Simulation summary

We ran DFT (PBEsol) on barium silver oxide (Ba4Ag2O) (P2_1/m) and found that its V/N is 37.0 Å³ per atom.

When titanium rhodium tin germanide (Ti3Rh6Sn2Ge) (Immm) is calculated with r2SCAN+SOC, the V/N is 15.0 Å³ per atom.

We ran PET-MAD-S 1.6 (machine-learned potential) on CuAgAl2S3Te (P1) and found that its V/N is 21.8 Å³ per atom.

When lanthanum copper oxide (La4Cu2O) (I4/mmm) is calculated with r2SCAN+rVV10, the V/N is 25.2 Å³ per atom.

When intermetallic Ni3PdAu3In2 (Cm) is calculated with DFT (PBEsol), the V/N is 15.1 Å³ per atom.

We ran DFT (PBEsol) on intermetallic AgAl (P4/mmm) and found that its V/N is 16.4 Å³ per atom. Experiment gives AgAl (R-3m) a volume of 17.18 Å³/atom (diffraction).

We ran vdW-DF-cx on KNaLiAu3P2 (R3m) and found that its V/N is 22.1 Å³ per atom.

We ran PET-MAD-S 1.6 (machine-learned potential) on Fr8Hg2As3P (Pm) and found that its V/N is 47.4 Å³ per atom.

We ran r2SCAN+D3(BJ) on Pt3TeS5 (Cm) and found that its V/N is 19.8 Å³ per atom.

When calcium tungsten oxide (Ca2WO5) (C2) is calculated with DFT (PBEsol), the V/N is 14.8 Å³ per atom.

When scandium indium aluminum nitride (ScIn3AlN5) (Imm2) is calculated with DFT (PBEsol), the V/N is 14.1 Å³ per atom.

When Cs2Tl3I2Br3 (C2/m) is calculated with DFT (PBEsol), the V/N is 42.5 Å³ per atom.

When Fe6Ge2P (P-62m) is calculated with MACE-MPA-0 (machine-learned potential), the V/N is 11.8 Å³ per atom.

We ran DFT-LDA on CsNa5Bi2 (P3m1) and found that its V/N is 34.0 Å³ per atom.

When Si2GeC3 (Cm) is calculated with r2SCAN meta-GGA, the V/N is 10.8 Å³ per atom.

We ran r2SCAN meta-GGA on cobalt distannide (I4/mcm) and found that its V/N is 18.0 Å³ per atom. When it is measured, the volume is 18.42 Å³/atom (diffraction).